DFT results

Fe3CoMn2 [P4/mmm], at 5 GPa by MEAM (force field) -> lowest optical phonon at the zone centre (negative if imaginary) 78.11 cm⁻¹
Gd3As2Bi [P-3m1] by HISS -> volume 27.6 Å³ per atom
Y3LiAl3Ge2 [P-62m] by r2SCAN -> density 4.612 g/cm³, mean distance to the nearest neighbour 2.753 Å, lattice constant a 7.005 Å, lattice constant c 4.236 Å, mean distance from the Li site to its 9 nearest neighbours 2.749 Å
rhombohedral Mg$_3$ZnSeTe$_3$ [R3m, #160] by PET-OMAD-S (machine-learned potential) -> bulk modulus 40 GPa
LaAuS2 [Pmma] by r2SCAN (remark: doubtful: the gap is so narrow that the bands may be inverted) -> hole mass (harmonic mean over directions) 0.525 m_e
rhombohedral ZnHfO$_3$ (zinc hafnium oxide) [R3c, #161] by PBEsol (remark: without LO-TO splitting) -> highest zone-center phonon frequency 745 cm⁻¹
monoclinic ZrTeS$_4$ [C2/m, #12] by HSE06+D3 -> calculated smallest direct gap 1.542 eV
beta-mercury(II) sulfide [F$\bar{4}$3m, #216], biaxial ε$_∥$ = +1%, (001) plane by r2SCAN -> volume 26.1 Å³ per atom [lab value: unstrained HgS (F-43m): volume 25.05 Å³/atom (diffraction)]
rhombohedral magnesium carbodiimide [R$\bar{3}$m, #166], biaxial ε$_∥$ = -1%, (0001) plane by HSE06 -> calculated smallest direct gap 5.909 eV
cubic TiRuAl$_2$ intermetallic [F$\bar{4}$3m, #216], biaxial ε$_∥$ = +2.4%, (001) plane by PBEsol -> energy relative to the unstrained cell 4.764 meV/atom, mean in-plane stress, positive in tension 2.460 GPa
tetragonal CaAu$_2$Ge$_2$ (calcium gold germanide) [I4/mmm, #139] by r2SCAN -> volume 20.4 Å³ per atom [lab value: volume 20.08 Å³/atom (diffraction)]
monoclinic HfZrS$_2$Se$_2$ [C2/m, #12] by HSE06 -> calculated smallest direct gap 1.156 eV